{"compound": "Hf₂VSe₄Te₂", "space_group": "C2/m", "method": "r²SCAN-L", "remark": "doubtful: it includes the strain energy of another functional's geometry", "E_f [eV atom⁻¹]": -1.00}
{"compound": "MnRhCoGe", "space_group": "F-43m", "system": "+1% uniaxial strain along [111]", "lab value": "MnRhCoGe (LiMgPdSn-type (Y-type) cubic Heusler, F-43m): saturation moment per atom 1.225 μB (5 K, vibrating sample magnetometry up to 50 kOe)", "method": "v2-sregTM", "net magnetic moment μ [μB/atom]": 1.25}
{"compound": "Ge2S3Se", "system": "sheet, on the lattice of Sn2S3Se", "method": "PBEsol", "remark": "doubtful", "m_e* [m_0]": 0.35}
{"compound": "AgInSe2", "space_group": "R-3m", "system": "+1% uniaxial strain along [11-20]", "method": "r2SCAN", "remark": "doubtful: the cell may not be fully relaxed", "mean NN distance [angstrom]": 2.797, "d_min(In–first shell) [angstrom]": 2.773, "largest In–ligand distance in the first coordination shell [angstrom]": 2.799}
{"compound": "Ti2Pt2S3Se5", "space_group": "Pm", "method": "rev-vdW-DF2", "average volume per atom [Å³/atom]": 20.6}
{"compound": "LiS8", "space_group": "Cm", "system": "at 4.5 GPa", "method": "HSE06", "near-Fermi-level density of states (DOS, window half-width ≈ 0.2 eV) [states/eV per atom]": 0.147}
{"compound": "La₂Cr₂CSi₂", "space_group": "I4/mmm", "system": "at 2 GPa", "method": "BLYP", "near-Fermi-level density of states (DOS, window half-width ≈ 0.2 eV) [states/eV per atom]": 0.845}
{"compound": "Sc₃CoPt₂", "space_group": "P4/mmm", "method": "r2SCAN", "net magnetic moment μ [μB/atom]": 0.15}
{"compound": "FePtSi", "space_group": "P6₃/mmc", "system": "on the lattice of FeNiSi", "method": "PBEsol+SOC", "near-Fermi-level density of states (DOS, window half-width ≈ 0.2 eV) [states/eV per atom]": 0.888, "largest atomic spin magnetic moment [Bohr magnetons]": 0.173, "largest magnitude of the atomic orbital moment μ_L [Bohr magnetons]": 0.015}
{"compound": "Cu₂CdZrTe₄", "space_group": "Aem2", "method": "BEEF-vdW", "remark": "doubtful: so small a gap may close between the k-points", "calculated energy band gap [eV]": 0.03}
{"compound": "BaLa₂Nb₂O₉", "space_group": "I4/mmm", "method": "HSE06+D3(BJ)", "calculated energy band gap [eV]": 2.78}
{"compound": "SnSe", "space_group": "P-6m2", "lab value": "SnSe (Pnma): transverse speed of sound 1250 m/s (ultrasonic pulse echo); SnSe (orthorhombic Pnma): Debye temperature 206 K (single crystal, calorimetric, heat capacity); SnSe (α, Pnma): Poisson's ratio 0.22, longitudinal speed of sound 2.717 km/s", "method": "PET-OMat-S (machine-learned potential)", "elastic tensor component C44 [GPa]": 18.14, "ν_H": 0.374, "aggregate compressional wave velocity V_P [km s⁻¹]": 3.145, "transverse acoustic velocity v_T in polycrystalline form [km s⁻¹]": 1.409, "Debye temperature derived from elastic moduli [K]": 155.6}
{"compound": "PbGeTeO6", "space_group": "P312", "method": "MACE-MPA-0 (machine-learned potential)", "remark": "without LO-TO splitting", "maximum zone-center phonon frequency (no LO-TO splitting) [cm-1]": 667}
{"compound": "Hf₅Ga₂Ge₃", "space_group": "R3̄m", "method": "mBEEF", "remark": "doubtful: it includes the strain energy of another functional's geometry", "E_f [eV atom⁻¹]": -0.41}
{"compound": "Ni₅PbGe", "space_group": "P4/mmm", "method": "HSEsol", "lowest zone-center optical phonon frequency (negative if imaginary) [cm-1]": 98.32}
{"compound": "NbWMn4", "space_group": "P-3m1", "method": "HSE06", "calculated energy band gap [eV]": 0.00}
{"compound": "α-CF₄", "system": "at 2 GPa", "method": "PBEsol+D3(BJ)", "calculated lowest direct band-gap energy E_dir [eV]": 11.13}
{"compound": "SrPb₂As₂", "space_group": "P3̄m1", "method": "LDA", "E_f [eV atom⁻¹]": -0.39}
{"compound": "RbAmO₂F₂", "space_group": "R3̄m", "system": "+2.25% biaxial strain in the (11-20) plane", "method": "HSE06", "largest atomic spin magnetic moment [Bohr magnetons]": 3.521}
{"compound": "ordered GeS₀.₅Te₀.₅", "space_group": "R3m", "system": "+1.5% biaxial strain in the (0001) plane", "method": "r2SCAN", "E_strain [meV/atom]": 3.037, "average in-plane normal stress (+ tensile, − compressive) [GPa]": 1.327}
{"compound": "Sc₅RuPd₄", "space_group": "P4/mmm", "method": "HSE06", "remark": "without LO-TO splitting", "maximum zone-center phonon frequency (no LO-TO splitting) [cm-1]": 312}
{"compound": "CdGaAlSe₃Te", "space_group": "P1", "method": "r2SCAN", "transverse acoustic velocity v_T in polycrystalline form [km s⁻¹]": 2.011, "Debye temperature derived from elastic moduli [K]": 219.8}
{"compound": "H8NC3Cl", "space_group": "P21/c", "method": "r²SCAN+D3(BJ)-ATM", "directionally averaged hole effective mass (harmonic mean) [m_0]": 3.012}
{"compound": "NiGaSn₂O₆", "space_group": "R3", "method": "r2SCAN", "ρ [g/cm^3]": 6.709, "mean NN distance [angstrom]": 2.031, "unit-cell edge length a [angstrom]": 5.285, "unit-cell parameter c [angstrom]": 14.18, "avg. NN distance at the Sn site (6 neighbors) [angstrom]": 2.136}
{"compound": "ordered CuGa₀.₅Al₀.₅TeSe", "space_group": "C2", "method": "HSE06", "calculated energy band gap [eV]": 1.51}
{"compound": "Pb4Zn2Se3Te3", "space_group": "C2/m", "method": "LDA", "remark": "doubtful: it includes the strain energy of another functional's geometry", "E_f [eV atom⁻¹]": -0.31}
{"compound": "ordered Sn₀.₄Ge₀.₆Se₀.₄Te₀.₆", "space_group": "Imm2", "method": "HSE06", "average volume per atom [Å³/atom]": 27.9}
{"compound": "SrLiSeF", "space_group": "P4/nmm", "method": "LDA", "elastic tensor component C33 [GPa]": 72.06, "elastic tensor component C44 [GPa]": 42.09, "ν_H": 0.237, "aggregate compressional wave velocity V_P [km s⁻¹]": 4.779, "transverse acoustic velocity v_T in polycrystalline form [km s⁻¹]": 2.805, "Debye temperature derived from elastic moduli [K]": 353.7}
{"compound": "Fe3Co3Ni2", "space_group": "Fmmm", "system": "on the lattice of Fe3Co3Pd2", "method": "r2SCAN", "remark": "doubtful: it relaxed to a cell whose proportions differ from the given one's by over 8%", "net magnetic moment μ [μB/atom]": 2.01}
{"compound": "Sc₂GeAt₂", "space_group": "R3̄m", "system": "-3% biaxial strain in the (0001) plane, other dimensions held", "method": "rev-vdW-DF2", "near-Fermi-level density of states (DOS, window half-width ≈ 0.2 eV) [states/eV per atom]": 0.227, "E_strain [meV/atom]": 17.69, "average in-plane normal stress (+ tensile, − compressive) [GPa]": -3.256}
{"compound": "TaFe₄Zn", "space_group": "F4̄3m", "method": "r2SCAN", "average volume per atom [Å³/atom]": 12.7}
{"compound": "Au₄In", "space_group": "I4/m", "method": "PET-OMAD-S (machine-learned potential)", "Hill-averaged shear modulus G_H [GPa]": 17.87, "modulus of elasticity (Hill average) [GPa]": 51.31, "elastic tensor component C11 [GPa]": 155.2, "elastic tensor component C12 [GPa]": 119.2, "elastic tensor component C13 [GPa]": 122.6, "elastic tensor component C33 [GPa]": 152.7}